Simulation summary

When YGa2AlN4 [Cmm2] is calculated with BLYP, the volume is 13.5 Å³ per atom.
We ran r²SCAN on tetragonal SrCa [No. 123] and found that its volume is 49.8 Å³ per atom.
We ran GGA-PBEsol on L10 PtNi and found that its volume is 12.7 Å³ per atom.
We ran MACE-MPA-0 (machine-learned potential) on trigonal InGaAs₂ [No. 156] and found that its volume is 26.9 Å³ per atom.
When SnGe4SeTe4 [R3m] is calculated with GGA-PBEsol, the volume is 26.3 Å³ per atom.
When hexagonal Ca₂SbBr [No. 187] is calculated with PET-OMat-S (machine-learned potential), the volume is 38.2 Å³ per atom.
In the lab, Ag (Fm-3m) shows a volume of 16.87 Å³/atom (diffraction). We ran SCC-DFTB (tight binding) on cubic Ag [No. 225] and found that its volume is 19.3 Å³ per atom.
As measured, CoFe (Pm-3m) has a volume of 11.66 Å³/atom (diffraction). When B2 CoFe [No. 221] is calculated with GGA-PBE, the volume is 11.6 Å³ per atom.
When tetragonal TaAg₃ [No. 139] is calculated with GGA-PBE, the volume is 17.5 Å³ per atom.
As measured, PbSe (Fm-3m) has a volume of 28.67 Å³/atom (298 K, diffraction). When rock-salt PbSe [Fm-3m] is calculated with LDA, the volume is 27.1 Å³ per atom.
When YTaO4 (P2/c) is measured, the volume is 12.21 Å³/atom (diffraction). When monoclinic YTaO₄ [No. 14] is calculated with GGA-PBEsol, the volume is 13.0 Å³ per atom.
When monoclinic GaAlIn₂O₆ [No. 8] is calculated with GGA-PBE, the volume is 12.0 Å³ per atom.